| formula | space group | system | experiment | method | remark | result |
|---|---|---|---|---|---|---|
| C18H12F4 | P-1 | -1% uniaxial strain along [010] | - | non-SCC DFTB+LJ (tight binding) | doubtful | hole mass (harmonic mean over directions) 3.639 m_e |
| Ge4Si3C | R3m | - | - | PBEsol | - | volume 18.9 Å³ per atom |
| InTa2 | I4/mmm, No. 139 | - | - | r2SCAN | - | elastic constant C13 103.2 GPa; elastic constant C33 215.8 GPa; elastic constant C44 113.9 GPa; Poisson's ratio (Hill average) 0.290 |
| HfBaSb2O8 | C2/m, No. 12 | - | - | HSE06+BSE | - | binding energy of the lowest direct exciton 1.322 eV; energy of the lowest bright exciton 3.087 eV; refractive index at 589 nm with excitons 1.919 |
| CaGeTe2 | Fd-3m | - | - | PBEsol | - | formation energy -0.80 eV per atom |
| CoHgS2 | R-3m, No. 166 | - | - | PBEsol | - | elastic Debye temperature 223.0 K |
| K3SbO4 | P-43n, No. 218 | using the Ag3SbO4 cell parameters | - | LDA | - | calculated smallest direct gap 3.383 eV |
| AuAgCe2Si2 | P3m1, No. 156 | - | - | MACE-MPA-0 (machine-learned potential) | - | volume 22.2 Å³ per atom |
| tetragonal barium titanate | P4mm, No. 99 | - | band gap = 3.2 eV | r²SCAN+D3(BJ)-ATM | - | calculated band gap 2.24 eV |
| VTa2HfC3 | R3m, No. 160 | (0001) plane strained biaxially by -1% | - | r2SCAN | - | lattice constant a 3.088 Å; lattice constant c 30.56 Å; density 12.38 g/cm³; mean distance to the nearest neighbour 2.161 Å; shortest distance from Ta to its first shell of neighbours 2.187 Å; longest distance from Ta to its first shell of neighbours 2.279 Å |
| VZrHfSe6 | P312, No. 149 | - | - | r²SCAN+rVV10 | - | formation energy -1.28 eV per atom |
| VAuS2 | R-3m, No. 166 | - | - | WC | - | density of states within about 0.2 eV of the Fermi level 0.461 states/eV per atom; mean Fermi velocity 3.706 10⁵ m/s |
| TiCaH5 | Imma, No. 74 | - | - | vdW-DF2 | - | density of states within about 0.4 eV of the Fermi level 0.287 states/eV per atom; spin polarisation near the Fermi level 42.54 %; largest spin moment on one atom 0.783 μB |
| Hf3SiO | Cmcm, No. 63 | - | - | r2SCAN | - | longest distance from Hf to its first shell of neighbours 2.354 Å |
| La2CuAu3Sb4 | P-4m2 | - | - | r2SCAN | - | volume 24.7 Å³ per atom |
| Pb3SeTe2 | P-3m1, No. 164 | - | - | r2SCAN | - | volume 33.0 Å³ per atom |
| C6H6B2F2O4 | P-1 | - | - | LDA | - | electron effective mass 1.46 electron masses |
| Pt6CrTa | P-6m2, No. 187 | - | - | PBEsol | doubtful: two programs disagree under PBEsol | magnetic moment 0.37 μB per atom |
| Ir2PtCoSi5 | P3m1, No. 156 | - | - | r²SCAN+rVV10 | - | density of states within about 0.2 eV of the Fermi level 0.396 states/eV per atom |
| Al4Au2PtPdLa2 | Amm2, No. 38 | - | - | HSE03+SOC | doubtful | density of states within about 0.2 eV of the Fermi level 0.496 states/eV per atom |
| Sn3NiPd12 | P4/mmm, No. 123 | - | - | PBEsol | doubtful: the average over energy may be far from the value at the Fermi level itself, and can even change the other way | density of states within about 0.4 eV of the Fermi level 0.859 states/eV per atom |
| C18H12N4 | P-1 | - | - | r²SCAN+D3(BJ) | doubtful: the cell isn't fully relaxed | hole mass (harmonic mean over directions) 0.777 m_e |
| AgZrSc4 | P4/mmm, No. 123 | under biaxial strain of +2.4% in the (001) plane, other dimensions fixed | - | PBEsol | - | density of states within about 0.2 eV of the Fermi level 1.507 states/eV per atom; energy relative to the unstrained cell 11.13 meV/atom; mean in-plane stress, positive in tension 3.225 GPa |
| Rh7Ge | Pmm2, No. 25 | - | - | MACE-MPA-0 (machine-learned potential) | - | shear modulus (Hill average) 83.23 GPa; Young's modulus (Hill average) 225.5 GPa; Poisson's ratio (Hill average) 0.355; longitudinal speed of sound in a polycrystal 5.631 km/s; transverse speed of sound in a polycrystal 2.673 km/s; elastic Debye temperature 370.3 K |